First-principles data

crystal & symmetry & system & measured & theory & remark & result \\
\hline
elemental manganese (Mn) & #225 & - & Mn (I-43m): volume 12.21 Å³/atom (298 K, diffraction) & GGA-PBE & - & volume 11 Å³/atom \\
PbAu2O4 & #88 & - & - & r²SCAN & - & volume 14 Å³/atom \\
Ta4Ge3 & C2/m & - & - & GGA-PBE & - & mean distance from the Ta site to its first shell of neighbours 2.906 Å \\
Li8HfO6 & R-3 & +1.2% biaxial strain in the (11-20) plane & - & GGA-PBEsol & - & volume 9 Å³/atom \\
molybdic anhydride (MoO3) & - & atomically thin sheet, +0.5% biaxial strain in its plane & - & GGA-PBE & - & energy relative to the unstrained cell 0.145 meV/atom; mean in-plane stress, positive in tension 0.634 N/m \\
MgCdHf2O6 & #146 & - & - & PBE0@PBE & - & calculated band gap 6.0 eV \\
zirconium titanate (ZrTiO4) & #65 & -0.8% biaxial strain in the (100) plane & unstrained ZrTiO4 (alloy, Pbcn): highest zone-centre phonon 799 cm⁻¹ (Raman spectroscopy) & PET-OMAD-S (machine-learned potential) & without LO-TO splitting & highest zone-center phonon frequency 786 cm-1 \\
manganous sulfide (MnS) & #194 & - & - & revPBE & not the ground state; doubtful: it relaxed to a cell whose proportions differ from the given one's by over 8% & net magnetic moment 2.3 μB/atom \\
K2PtCl6-type rubidium hexachlorotitanate(IV) & - & - & - & r²SCAN & - & calculated smallest direct gap 2.506 eV \\
AgLaO2 & #166 & on the lattice of NaLaO2 & - & SevenNet-0+D3(BJ) (machine-learned potential) & without LO-TO splitting & highest zone-center phonon frequency 413 cm-1 \\
Li2NbBiO6 & #146 & +1% biaxial strain in the (0001) plane & - & GGA-PBEsol & - & strain normal to the (0001) plane 0.027 % \\
D022 TaGa3 & - & +2% biaxial strain in the (001) plane & unstrained TaGa3 (I4/mmm): volume 16.05 Å³/atom (diffraction) & GGA-PBE & - & volume 17 Å³/atom \\